DFT results

Q: What does optB86b-vdW give for V2NbHfO8 (space group P2, no. 3) (spins alternating (001) planes) (remark: doubtful)?
A: The density of electronic states g(E) within roughly 0.4 eV on either side of the Fermi level is 0.560 states/eV per atom and the spin polarization P close to the Fermi level is 0.73 %.

Q: What does DFT (PBE) give for willemite-II Si3N4 (space group I-43d, no. 220) (+2% biaxial strain in the (001) plane) (remark: without LO-TO splitting)?
A: The highest-frequency Γ mode without LO–TO splitting is 885 1/cm.
In the lab, unstrained Si3N4 (beta, P63/m) shows a highest zone-centre phonon of 1045 cm⁻¹ (ceramic, 300 K, micro-Raman).

Q: What does DFT (PBE) give for NbScN2O (space group Cmmm, no. 65) (-1% uniaxial strain along [010])?
A: The largest Sc–ligand distance in the first coordination shell is 1.868 angstrom and the mean ε_trans is 0.372 %.

Task: estimate the DFT (r2SCAN) result for PtCoW2 (space group Pmm2, no. 25).
Answer: a-axis lattice constant 2.700 angstrom, unit-cell parameter b 4.371 angstrom, c-axis length 4.817 angstrom, mass density 18.16 g cm⁻³, mean distance to the closest neighbouring atom 2.684 angstrom and smallest first-neighbour distance of cobalt 2.670 angstrom